DFT results

Within HSE06, hexagonal InGaO3 (P63/mmc) is found to have an a-axis lattice constant of 3.320 Å and a c lattice constant of 12.044 Å. Experimentally, InGaO3 (P63/mmc) has a = 3.31, c = 12.039 Å (diffraction).
Nb2CAs MAX phase (P63/mmc) was studied in BLYP, where its bulk elastic modulus equals 181 GPa. When it is measured, the bulk modulus is 224 GPa (MAX phase).
Within r2SCAN0, hcp Sc (P63/mmc) is found to have a bulk elastic modulus of 62 GPa. When it is measured, the bulk modulus is 56.7 GPa (298 K).
Within BEEF-vdW, 1T-VSe2 (P-3m1) is found to have a m_spin(V) of 1.09 Bohr magnetons.
ZrPt (Cmcm) was studied in optB88-vdW, where its V/N equals 19 Å3/atom. Measurements on ZrPt (Pm-3m) find a volume of 18.13 Å³/atom (diffraction).
Within PBE+D3, α-Tb (remark: 4f moments left out) is found to have a net magnetization of 0.0 μ_B/atom. When it is measured, the saturation moment per atom is 9.34 μB (low-temperature saturation magnetization).
Within HSE06, C15 Laves phase CeIr2 is found to have a m_spin(Ce) of 1.01 Bohr magnetons.
Within PBE+D3, rock-salt CaO (Fm-3m) is found to have an ω_max(Γ) with LO-TO splitting of 554 cm⁻¹ and a zone-centre longitudinal optic mode frequency of 554 cm⁻¹. When it is measured, the zone-centre LO phonon is 570 cm⁻¹ (rocksalt).
K3B6O10Cl (R3m) (using the r²SCAN-relaxed structure) was studied in r2SCAN with independent particles and HSE06's gap, where absorption reaches 1 per μm, where its theoretical Eg^opt equals 7.02 eV.
Within r2SCAN+rVV10, CeRu2Si2 (I4/mmm) is found to have a m_spin(Ce) of 0.81 Bohr magnetons.
Heusler Pd2ZrAl (Fm-3m) was studied in RPBE, where its V/N equals 17 Å3/atom.
Within SCAN, α-ZrCr2 is found to have a m_spin(Cr) of 2.57 Bohr magnetons.
Within G0W0 from HSE06, BiTeI (P3m1) (r2SCAN+rVV10 optimized structure) is found to have a theoretical energy gap of 1.9 eV. Measurements on BiTeI (P3m1) find a band gap of 0.36 eV (trigonal polar layered, optical spectroscopy).
Within TASK, Ag2Nb(S2)(P2S6) (Pnma) (using the r²SCAN-relaxed structure) is found to have a theoretical minimum vertical gap between the valence and conduction bands of 2.21 eV.
marcasite-type RuAs2 (Pnnm) was studied in OFR2, where its V/N equals 17 Å3/atom. In the lab, RuAs2 (Pnnm) shows a volume of 16.61 Å³/atom (diffraction).
Within HISS, Cs3Cu2I5 (Pnma) (r2SCAN+rVV10 optimized structure) is found to have a theoretical minimum vertical gap between the valence and conduction bands of 4.33 eV. As measured, it has a band gap of 3.8 eV (single crystal).